Computed values

* TiGa (space group I4_1/amd, no. 141): r2SCAN bulk modulus K 124 GPa
* CaPtSb (space group Pnma, no. 62): r2SCAN bulk modulus K 91 GPa
* GdIr4B (space group Cmmm, no. 65): r2SCAN bulk modulus K 250 GPa
* Sr3InO (space group Pm-3m, no. 221), NM calculation: r2SCAN bulk modulus K 43 GPa
* Ag3Au2Cd (space group P-62m, no. 189): r2SCAN bulk modulus K 114 GPa
* YAu9 (space group P4/m): r2SCAN bulk modulus K 132 GPa
* CsBiTe4 (space group P4/nbm, no. 125): r2SCAN+rVV10 bulk modulus K 28 GPa
* TmNi4B (space group P6/mmm, no. 191): PBE bulk modulus K 164 GPa
* Cs2Hg(SeO3)2 (space group R-3m, no. 166): r2SCAN bulk modulus K 41 GPa
* CrAlGe (space group Fdd2, no. 43): r2SCAN bulk modulus K 85 GPa
* anti-K2NiF4-type Ca4Sb2O: r2SCAN+rVV10 bulk modulus K 55 GPa
* cinnabar (HgS): r2SCAN bulk modulus K 17 GPa [experiment: bulk modulus 19.4 GPa (powder, high-pressure X-ray diffraction to 20 GPa)]
* NdNiGa (space group P-62m, no. 189): PBE bulk modulus K 81 GPa
* Mg8O7(OH)2 (space group C2/m, no. 12): r2SCAN+rVV10 bulk modulus K 142 GPa
* Hf2ZnGa (space group I4/mmm, no. 139): PBE bulk modulus K 111 GPa
* Tb2Cu5Zn2 (space group Cmc2_1, no. 36), NM calculation: PBE bulk modulus K 91 GPa